Simulation summary

1. CoPtSi2 (space group P4mm): PET-OMat-S (machine-learned potential) volume 13.1 A^3/atom
2. tetragonal ordered InP0.5Sb0.5 (space group P-4m2): GGA-PBEsol (remark: doubtful: it includes the strain energy of another functional's geometry) E_f -0.09 eV atom⁻¹
3. SnSi2 (space group I41/amd): GGA-PBEsol compression modulus 70 GPa
4. PbSrPI, two-dimensional structure, 2L, θ = 180°, Pb atop Sr: GGA-PBE (remark: doubtful) work function Φ 6.05 eV
5. cubic PbBaO3: GGA-PBE mass density 7.924 g/cm3, mean NN distance 2.355 Å, lattice parameter along the a axis 4.349 Å, mean Pb–neighbor distance (6 nearest neighbors) 2.175 Å [expt.: density = 8.3 g/cm³ (perovskite), a = 4.273 Å (cubic perovskite)]
6. NbSeTe, sheet, two layers, parallel, Se over Te: LDA theoretical VBM–CBM gap 0.00 eV
7. WN (space group P63/mmc): PET-OMat-S (machine-learned potential) E_f -0.28 eV atom⁻¹ [expt.: WN (δ, WC-type, P-6m2): formation enthalpy = -24.5 kJ/mol (298 K)]
8. orthorhombic ordered Ba0.5Sr0.5O2 (space group Pmmn), (2+2) SL: r²SCAN theoretical VBM–CBM gap 2.92 eV
9. MoW3 (space group R-3m): r²SCAN volume 15.8 A^3/atom
10. InGaSeTe, sheet, two layers, turned 180°, Se over In: PBE+D3(BJ) (remark: doubtful) ionization potential 4.78 eV
11. calcite-type ScBO3: GGA-PBEsol lattice parameter along the a axis 4.765 Å, unit-cell parameter c 15.22 Å, mass density 3.455 g/cm3, mean NN distance 1.531 Å, mean Sc–neighbor distance (6 nearest neighbors) 2.121 Å [expt.: a = 4.759, c = 15.321 Å, density = 3.45 g/cm³ (calcite type)]
12. tetragonal ZnO (space group P4/nmm): PBE+D3(BJ) volume 13.4 A^3/atom [expt.: ZnO (P63mc): volume = 11.90 Å³/atom (293 K, diffraction)]
13. NiAs-type CrTe (space group P6_3/mmc): GGA-PBEsol N(E) within ~0.4 eV of EF 0.683 states/eV per atom, electron spin polarization in an energy window around EF 32.44 %, maximum local spin moment 3.225 μB [expt.: ordered moment = 2.45 μB (NiAs type, for Cr)]
14. MoSe2, sheet: LDA E_f -0.63 eV atom⁻¹
15. YBiO2Cl2 (space group Pmm2), 3 + 3 superlattice: GGA-PBE theoretical VBM–CBM gap 3.62 eV
16. La3Lu (space group Imm2): MACE-MPA-0 (machine-learned potential) shear modulus (VRH average) 12.39 GPa, polycrystalline Young's modulus (Hill) 32.88 GPa, highest zone-center phonon frequency of the computed cell 76.51 cm^-1, Poisson's ratio from the Hill-averaged bulk and shear moduli 0.327, longitudinal wave velocity of the polycrystalline aggregate 2.622 km s⁻¹, transverse elastic wave velocity in the polycrystal 1.330 km s⁻¹
17. triclinic ordered CoNiSi1.5Ge0.5 (space group P1), (2+2) SL: SevenNet-l3i5 (machine-learned potential) (remark: doubtful: it relaxed to a cell whose proportions differ from the given one's by over 8%) compression modulus 162 GPa
18. trigonal H2Cd2O2BrCl (space group P3m1), (1+1) SL: GGA-PBE (remark: doubtful: it includes the strain energy of another functional's geometry) E_f -1.05 eV atom⁻¹
19. WSeTe, two-dimensional structure: r²SCAN (remark: doubtful: it includes the strain energy of another functional's geometry) E_f -0.31 eV atom⁻¹
20. cubic ordered Hf0.5Zr0.5Co2 (space group F-43m), (1+1) SL: GGA-PBEsol N(E) within ~0.4 eV of EF 1.278 states/eV per atom
21. trigonal PdCs2C2 (space group P-3m1): rSCAN (remark: doubtful: it includes the strain energy of another functional's geometry) E_f -0.06 eV atom⁻¹
22. Al3Ga3P2As2Sb2 (space group Pc), 2 + 2 superlattice: GGA-PBEsol mean Ga–neighbor distance (4 nearest neighbors) 2.493 Å, mean Al–neighbor distance (4 nearest neighbors) 2.500 Å
23. trigonal In2Ga2P2BiSb (space group P3m1), (1+1) SL: LDA E_f -0.01 eV atom⁻¹
24. WAlN2 (space group P3m1): GGA-PBEsol volume 11.0 A^3/atom
25. monoclinic BiNa2SbS3Te (space group Cm), (3+3) SL: GGA-PBE volume 26.2 A^3/atom
26. orthorhombic PtNiFe4B6 (space group Amm2), (1+1) SL: r²SCAN (remark: doubtful: the average over energy may be far from the value at the Fermi level itself, and can even change the other way) N(E) within ~0.4 eV of EF 0.475 states/eV per atom, electron spin polarization in an energy window around EF -28.61 %
27. FeCoNi2B4 (space group Pmm2), 2 + 2 superlattice: LDA volume 7.6 A^3/atom
28. tetragonal SnTaSr2O6 (space group P4/mmm): SCAN theoretical VBM–CBM gap 0.00 eV
29. monoclinic W2Ta2CN (space group P2/m): SCAN N(E) within ~0.4 eV of EF 0.441 states/eV per atom
30. trigonal PtIr (space group P-3m1), (4+4) SL: CHGNet 0.3.0 (machine-learned potential) volume 15.1 A^3/atom
31. zinc-blende AlN: PBEsol+D3(BJ) theoretical VBM–CBM gap 3.18 eV [expt.: band gap = 5.4 eV (zincblende, 298 K)]
32. monoclinic SnInAg2 (space group P2/m), (3+3) SL: GGA-PBEsol mass density 9.068 g/cm3, mean NN distance 2.906 Å, lattice parameter along the a axis 4.874 Å, lattice constant b 9.594 Å, unit-cell parameter c 5.713 Å, angle between the a and c axes of the conventional cell 112.5 degrees